formula & symmetry & case & theory & remark & result & lab value \\
\hline
Sc2As2SeS3Te2 & - & freestanding sheet & HSE06 hybrid DFT & doubtful & electron affinity χ 4.87 eV & - \\
KYAl8 & C2/m & - & DFT-LDA & - & density of electronic states g(E) within roughly 0.2 eV on either side of the Fermi level 0.296 states/eV per atom & - \\
cadmium metasilicate (CdSiO3) & R-3 & at 2 GPa & HSE06 hybrid DFT & - & calculated band gap 4.01 eV & CdSiO3 (P21/c) at ambient pressure: band gap 5.1 eV (powder, 10 K, synchrotron UV-VUV luminescence excitation edge) \\
InYAl2N4 & Pmm2 & - & DFT (PBE) & - & frequency of the lowest Γ-point optical mode (negative values denote imaginary frequencies) -332.9 cm-1 & - \\
BaSrZn2O2S2 & Amm2 & - & r2SCAN+rVV10 & - & hole effective mass mh* harmonically averaged over directions 0.699 m_0 & - \\
Ti2AgCu & P4mm & biaxially strained by +0.75% in the (001) plane & r2SCAN meta-GGA & - & electronic DOS g(EF) 0.572 states/eV per atom; mean Fermi speed 3.777 10⁵ m/s; E_strain 0.843 meV atom⁻¹; ⟨σ∥⟩ (tension positive) 1.108 GPa & - \\
ZnPbO2 & P4mm & - & rev-vdW-DF2 & - & heat of formation -1.19 eV/atom & - \\
Ba2ZrSnO6 & P4/mmm & - & SevenNet-0 (machine-learned potential) & without LO-TO splitting & highest phonon wavenumber at q = 0 (without LO–TO splitting) 669 cm-1 & - \\
MgZn2O3 & Cm & - & DFT (PBEsol) & - & ρ 4.742 g/cm3; average nearest-neighbor distance 1.969 Å; lattice parameter a 16.74 Å; b 3.235 Å; c-axis length 5.565 Å; conventional-cell β 109.3 ° & - \\
Sc4AlBN6 & P3m1 & on the lattice of Ga4AlBN6 & DFT (PBEsol) & - & average nearest-neighbor distance 1.822 Å; average of the 4 shortest interatomic distances from the Sc site 1.951 Å & - \\
YZnSn & Ima2 & - & SevenNet-0 (machine-learned potential) & doubtful: it relaxed to a cell whose proportions differ from the given one's by over 8% & V/N 23.2 Å3/atom & - \\
ScVSiGe & Pmc21 & -2.4% equibiaxial strain in (100), other strain components zero & DFT (PBEsol) & - & density of electronic states g(E) within roughly 0.2 eV on either side of the Fermi level 0.347 states/eV per atom; E_strain 17.79 meV atom⁻¹; ⟨σ∥⟩ (tension positive) -7.965 GPa & - \\
Cd5ZnSSe5 & Cm & - & DFT (PBE) & - & hole effective mass mh* harmonically averaged over directions 0.198 m_0 & - \\
NiHfO3 & R-3 & - & DFT (PBE) & doubtful & hole effective mass mh* harmonically averaged over directions 5.573 m_0 & - \\
zinc blende gallium nitride & F-43m & at 4 GPa & DFT (PBE) & - & mean electronic dielectric constant ε∞ 5.958 & GaN (zinc blende, F-43m) at ambient pressure: electronic permittivity 5.35 (single crystal, 300 K) \\
Ga2SeS & P3m1 & - & r2SCAN meta-GGA & doubtful: it includes the strain energy of another functional's geometry & heat of formation -0.72 eV/atom & - \\
simple cubic arsenic & - & - & r2SCAN meta-GGA & - & density of electronic states g(E) within roughly 0.4 eV on either side of the Fermi level 0.389 states/eV per atom & - \\
TiSnSe4 & P2/m & - & DFT-LDA & - & density of electronic states g(E) within roughly 0.2 eV on either side of the Fermi level 0.314 states/eV per atom & - \\
TaW3Si8 & Pmmm & - & WC & - & density of electronic states g(E) within roughly 0.4 eV on either side of the Fermi level 0.215 states/eV per atom & - \\
cubic SrZrO3 & Pm-3m & - & GW (G0W0@LDA) & - & calculated band gap 5.17 eV & - \\
Cd3HgSTe3 & Pm & - & DFT (PBEsol) & without LO-TO splitting & highest phonon wavenumber at q = 0 (without LO–TO splitting) 262 cm-1 & - \\
Sb2TeSe & P3m1 & - & SevenNet-0+D3(BJ) (machine-learned potential) & without LO-TO splitting & highest phonon wavenumber at q = 0 (without LO–TO splitting) 177 cm-1 & - \\
Ti2VWSi8 & C222 & biaxially strained by -2% in the (001) plane & CHGNet 0.3.0 (machine-learned potential) & - & V/N 13.4 Å3/atom & - \\
BaBPF10 & P-62m & - & PET-MAD-S 1.6 (machine-learned potential) & - & V/N 14.8 Å3/atom & - \\